- Ca$_3$Y$_2$UN$_6$ [C2/m]: r²SCAN Y 4d orbital occupancy per atom 1.5, occupied Y 4d band center relative to the valence band maximum -1.66 eV, U 6d orbital occupancy per atom 2.0, occupied U 6d band center relative to the valence band maximum -2.26 eV, U 5f orbital occupancy per atom 2.6, occupied U 5f band center relative to the valence band maximum -0.95 eV
- NaCl-type lutetium monosulfide: r²SCAN interband part of Im ε(ω) at a photon energy of 3 eV 1.7, interband part of Im ε(ω) at a photon energy of 5 eV 3.2
- Rb3Ag2F6 [I4/mmm]: r²SCAN interband part of Im ε(ω) at a photon energy of 3 eV 0.02, interband part of Im ε(ω) at a photon energy of 5 eV 0.31
- Sr$_3$ThS$_7$ [Imm2]: r2SCAN with spin–orbit coupling energy separation of the spin-split valence bands 9 meV, conduction-band spin splitting 0.00 meV
- C15H8Br2N2 [P-1]: r2SCAN+rVV10 average volume per atom 12.0 Å^3/atom
- CoP4O11 [P21/c]: r2SCAN+U saturation magnetization 0.17 T
- Ce$_2$WMoN$_6$ [P2$_1$/c]: r²SCAN heat of formation -1.16 eV atom⁻¹
- zinc monoantimonide [P2$_1$/c]: r2SCAN+rVV10 bulk modulus divided by modulus of rigidity 1.63, speed of sound (longitudinal) 3.86 km/s, transverse sound velocity 2.24 km/s, average sound speed v$_{avg}$ 2.49 km/s, θ$_D$ 253 K, glass limit of κ$_{lat}$ 0.54 W m⁻¹ K⁻¹; vs measured: ZnSb (Pbca): longitudinal speed of sound = 4.088 km/s (polycrystal, 295 K, ultrasonic pulse-echo), transverse speed of sound = 2.25 km/s (at room temperature, from ultrasonic elastic constants), mean speed of sound = 2.462 km/s (polycrystal, 295 K, Debye average of ultrasonic speeds); ZnSb (orthorhombic ZnSb, Pbca): Debye temperature = 248 K (single crystal, calorimetric, heat capacity)
- ZrNi$_5$B$_2$ [Immm]: r²SCAN Ni–B nearest-neighbor distance 2.01 angstrom, Zr–B nearest-neighbor distance 2.65 angstrom
- Ba$_2$La$_3$Si$_7$ [P-62m]: r²SCAN Fermi-level density of states 0.52 per eV per atom
- BiSnIrO6 [P-31c]: r²SCAN Bi 6s orbital occupancy per atom 1.8, occupied Bi 6s band centre relative to E$_F$ -9.15 eV, Bi 6p orbital occupancy per atom 1.2, occupied Bi 6p band centre relative to E$_F$ -4.94 eV, Sn 5s orbital occupancy per atom 0.7, occupied Sn 5s band centre relative to E$_F$ -7.27 eV
- VPd$_6$Au$_5$ [Immm]: r²SCAN magnitude of the V spin magnetic moment with spin-orbit coupling 1.84 μB